Computed values

When HfRh (Pm-3m) is measured, the volume is 16.80 Å³/atom (diffraction). We ran r²SCAN on HfRh (space group #63) (without spin polarization) and found that its atomic volume is 17.5 Å³/atom.

We ran r2SCANh on Ba2Co2O5 (space group #4) and found that its maximum local magnetic moment is 2.70 Bohr magnetons, its magnetisation μ0M is 0.00 T and its min(E_non-FM) − EFM is -185 meV per magnetic atom.

When Mn3RuSi (space group #160) is calculated with r²SCAN, the volume expansion upon N insertion is 27.9 %, the average binding energy of interstitial N is 0.45 eV, the inserted N per f.u. is 2 and the energy above competing phases after full N insertion is 342 meV per atom.

We ran r2SCAN+rVV10 on GeV3OS4 (space group P-1) and found that its atomic volume is 16.5 Å³/atom.

We ran r²SCAN on CuLaSiTa (space group #51) and found that its atomic volume is 20.5 Å³/atom.

We ran r2SCAN+rVV10 on BaC5Ga4 (space group #6) and found that its magnetic moment per atom is 0.00 μB per atom.

We ran r²SCAN on Mg3HfO5 (space group Pc) and found that its atomic volume is 10.4 Å³/atom.

When N4NiTi3 (space group #11) is calculated with r²SCAN, the D_calc is 5.16 g/cm3, the atomization energy per atom is 6.13 eV/atom and the total density of states (TDOS) at EF is 0.306 per eV per atom.